Calculated properties

formula	symmetry	case	measured	functional	remark	result
Mo2RuB2	Pnnm	(221) surface	-	r2SCAN	-	surface formation energy 2.73 J m-2
Si$_{2}$BP	I$\bar{4}$2d	-	-	r2SCAN	-	mass density 2.67 g/cm³; energy relative to competing phases 38 meV/atom; energy of cohesion 4.93 eV per atom
chalcopyrite ZnSnAs2	I-42d	(110) surface	-	r²SCAN+rVV10	-	E$_{ads}$ of intact H$_{2}$S with the calculation's own functional -0.86 eV
FeCoSi	P$\bar{3}$m1	double counting: fixed, kelvin: 600	-	r²SCAN+DMFT at 600 K with a fixed double counting, paramagnetic	-	band gap of the paramagnetic state from DMFT 0.0 eV; largest screened local moment along one axis from paramagnetic DMFT 2.32 μB; largest instantaneous local magnetic moment along one axis from DMFT 2.59 μB
In$_{28}$Ga$_{3}$O$_{45}$(BO$_{3}$)	P1	non-spin-polarized	-	r2SCAN	-	formation enthalpy -1.84 eV per atom
Zr$_{2}$Hg$_{3}$In$_{3}$	P4mm	-	-	r²SCAN+rVV10	-	formation enthalpy -0.31 eV per atom
ScHf$_{6}$N$_{8}$	Fm$\bar{3}$m	H$_{i}$ center	-	r2SCAN	sensitive to the k-mesh	binding energy E$_{b}$ of one inserted H atom -0.15 eV
TmCuW$_{2}$O$_{8}$	P2/c	-	-	HSE06	4f levels left out	calculated minimum direct band gap 2.24 eV; calculated electronic band gap E$_{g}$ with SOC included 2.01 eV
Ce$_{3}$Zr$_{5}$O$_{16}$	C222	-	-	the study of doping limits (r²SCAN, against HSE06's band edges)	-	E$_{CBM}$ − E$_{pin}$ for n-type doping -0.61 eV; E$_{F}$ − E$_{V}$ at the p-type doping limit 1.74 eV
ScZrBi	I4/mmm	(001) facet	-	r²SCAN+rVV10	-	vacuum work function 2.95 eV
BaCu2GeS4	P3121	(10-14) surface	-	r2SCAN	on (10−14), C next to Cu, H to Cu and S	r2SCAN E$_{act}$ for CH$_{4}$_ads dissociation 1.63 eV; DFT-r2SCAN reaction barrier for CH$_{4}$ dissociation starting from the free molecule and clean surface 1.438 eV; transition-state energy E$_{TS}$ for dissociative adsorption of CH$_{4}$ (r²SCAN) 1.44 eV
Tb$_{7}$CoI$_{12}$	R$\bar{3}$	-	-	r²SCAN+rVV10	4f moments left out	net spin moment 0.00 Bohr magnetons per atom
YAuSn	P6$_{3}$mc	-	volume 22.87 Å³/atom (diffraction)	r²SCAN+rVV10	-	volume 23.2 Å^3/atom
cobalt(II) telluride	P6$_{3}$/mmc	(11$\bar{2}$0) facet	-	r²SCAN+rVV10	-	vacuum work function 4.82 eV
perfluoroethane	C2/m	-	-	an optimally tuned hybrid	-	calculated E$_{g}$ 14.92 eV
Cu3Au-type Pd$_{3}$Sn	-	H$_{i}$ center	-	r2SCAN	-	binding energy E$_{b}$ of one inserted H atom 0.17 eV; relaxation volume of one H interstitial 2.5 Å³; M$_{tot}$(host cell + one H atom) − M$_{tot}$(host cell) 0.00 μB
MnZrO$_{3}$	R3c	-	-	HSE06	-	formation enthalpy -2.90 eV per atom
ScMnRh2	P4/mmm	-	-	r2SCAN	-	volume 15.2 Å^3/atom
Pd$_{4}$ZnSi	Pnma	(111) facet	-	RPBE	-	vacuum work function 4.40 eV
Ag$_{16}$PtSn$_{7}$Te$_{16}$Se$_{8}$	Pm	-	-	r²SCAN+rVV10	-	net spin moment 0.00 Bohr magnetons per atom
CsSnSe$_{3}$	P$\bar{1}$	-	-	r2SCAN	-	net spin moment 0.00 Bohr magnetons per atom
Hf3Te4	C2/m	-	-	r2SCAN	-	net spin moment 0.00 Bohr magnetons per atom
Sc$_{6}$Sb$_{5}$Se	C2/m	(10$\bar{1}$) facet	-	BEEF-vdW, on RPBE's structures	-	BEEF-vdW oxygen adsorption energy E$_{ads}$ -0.45 eV
Gd$_{4}$Mo$_{4}$O$_{11}$	Pbam	(010) facet	-	r2SCAN	-	vacuum work function 2.25 eV